[r²SCAN] TaHf4Sc2N8 [I4/mmm, no. 139]: compression modulus = 238 GPa
[r2SCAN+rVV10] AlGaS3 [P31c, no. 159]: calculated Eg = 2.66 eV
[r²SCAN] Hf5ScN4(401) [C2/m, no. 12]: specific surface energy = 2.14 J m-2
[HSE06] Al5Ir5Os5Ti2ZrHf2 [C2, no. 5]: Heyd–Scuseria–Ernzerhof (HSE06) bulk modulus B = 255 GPa, modulus of rigidity from HSE06 = 154 GPa, E (HSE06) = 384 GPa
[r²SCAN] SrB2S4 [Cccm, no. 66]: mean atomic volume = 19.6 Å³ per atom [experimental value: SrB2S4 (R-3): volume = 21.93 Å³/atom (diffraction)]
[r2SCAN, harmonic] SnAl7Cu24 [Fm-3m, no. 225]: frequency of the lowest-lying optic mode at the Brillouin-zone centre (r²SCAN, imaginary taken as negative) = -23 cm-1, highest zone-centre mode frequency from r²SCAN, neglecting LO–TO splitting = 312 cm-1, lowest r2SCAN phonon frequency at zone-boundary points q = G/2 (negative if imaginary) = -10 cm-1, largest imaginary phonon frequency (r2SCAN, given as negative, 0 if none) = -23 cm-1, upper limit of the r2SCAN phonon spectrum = 312 cm-1
[r²SCAN] KPt4CdSi2 [I-42m]: total magnetic moment per atom = 0.00 Bohr magnetons per atom
[r²SCAN] TiBa2S4 [Pnma, no. 62]: mean atomic volume = 27.9 Å³ per atom [experimental value: volume = 27.27 Å³/atom (diffraction)]
[the study of a defect (r2SCAN+rVV10, against HSE06's band edges)] TlAlS2 [C2/c], Be on Al's site: formation energy of the defect with the Fermi level at mid-gap, under growth conditions that favour it = 0.10 eV
[r2SCAN+rVV10] Mn2Zn13Hg16Li4Se32 [Cmm2, no. 35] (remark: the magnetic order is undecided): maximum local magnetic moment = 4.23 Bohr magnetons, net magnetization = 0.00 T, Fermi-level spin polarization magnitude = 0.00 %, energy by which FM order is favored over the best competing order = -4 meV per magnetic atom
[r²SCAN] Hf2Ru5OsAl4 [P-3m1]: heat of formation = -0.72 eV/atom
[HSE06+MBD-FI (on r2SCAN+U+rVV10's structures)] MnSi2O6 [P-1], scheme: MBD-FI, parts: layers: exfoliation energy E_exf from HSE06 with the MBD-FI dispersion correction = 11.3 meV/Å²